Computed values

* Mo2V2STe7 in P3m1, indium replacing vanadium (In(V)) (6-fold site), 1 in 6: rVV10 unit cell dimension a 3.605 Å, length of lattice vector c 27.77 Å, average distance from the dopant site to its 6 nearest neighbors 2.991 Å, relative variation of the volume per atom 2.205 %
* MgMn2O8, tungsten replacing manganese (W(Mn)) in a sheet, 1 in 6: r2SCAN (remark: doubtful: the run may have ended in a false, metastable or unconverged electronic or spin state) E_vac − EF 8.73 eV
* W2Rh3Co3 in P-6m2: rev-vdW-DF2 density of states within about 0.4 eV of the Fermi energy 0.808 states/eV per atom, spin polarization near EF -4.84 %, largest on-site spin moment 0.587 Bohr magnetons
* ordered VSe0.5S0.5 in Pmc21: SCAN (remark: doubtful: it includes the strain energy of another functional's geometry) enthalpy of mixing ΔH_mix from the Pnma end members VS and VSe 26.05 meV atom⁻¹
* Ta4CoP in P4/mcc: r2SCAN unit cell dimension a 6.111 Å, length of lattice vector c 4.964 Å, ρ 14.58 g/cm^3, mean nearest-neighbor separation 2.536 Å, smallest interatomic separation 2.482 Å
* L10 VIr in P4/mmm: PET-OMat-S (machine-learned potential) average volume per atom 13.9 A^3/atom [experimental value: volume = 13.79 Å³/atom (diffraction)]
* NbRuN in P4/nmm: r2SCAN second-order elastic constant C33 444.9 GPa, second-order elastic constant C44 133.8 GPa, Poisson's ratio (Voigt–Reuss–Hill average) 0.277, isotropic aggregate VP 7.256 km/s, S-wave velocity of the polycrystalline material 4.027 km/s, elastic-constant Debye temperature TD 583.6 K
* Cs2H2SSe in P-1: r²SCAN+D3(BJ) electron effective mass 0.40 m₀
* CaYO4 in Cm: HSE06 density of states within about 0.4 eV of the Fermi energy 0.358 states/eV per atom
* La5Pb3S in P63/mcm, neutral S interstitial, 36-atom cell, from the pure elements: r²SCAN+rVV10+SOC (remark: doubtful: it includes the strain energy of another functional's geometry) ΔEf -2.40 eV
* Y3NiZn2Al3 in P-62m, neutral interstitial helium atom (He(i)), 27-atom cell: r2SCAN density of states within about 0.4 eV of the Fermi energy 0.541 states/eV per atom
* MgCuSnS4 in Imma, Zn substituting for Mg, 1 in 4: r2SCAN density of states within about 0.4 eV of the Fermi energy 0.635 states/eV per atom
* MoSi2-type OsAl2, (101) surface plane, 8.9 Å film: PBEsol surface energy σ 2.66 J/m2
* MnPdP in P-62m, neutral H interstitial, 27-atom cell: HISS density of states within about 0.4 eV of the Fermi energy 0.275 states/eV per atom, spin polarization near EF 1.53 %, net μ_spin per cell 30.01 Bohr magnetons, largest on-site spin moment 3.582 Bohr magnetons
* FeCo2Ni in P4mm, (110) surface plane, 3.5 Å film: HSE06 (remark: doubtful: it includes the strain energy of another functional's geometry) surface energy σ 1.83 J/m2
* La2CuO4 in Cmce, Ir substituting for Cu, 1 in 4: r2SCAN unit cell dimension a 5.405 Å, b 12.88 Å, length of lattice vector c 5.656 Å, average distance from the dopant site to its 4 nearest neighbors 2.040 Å, relative variation of the volume per atom 3.335 %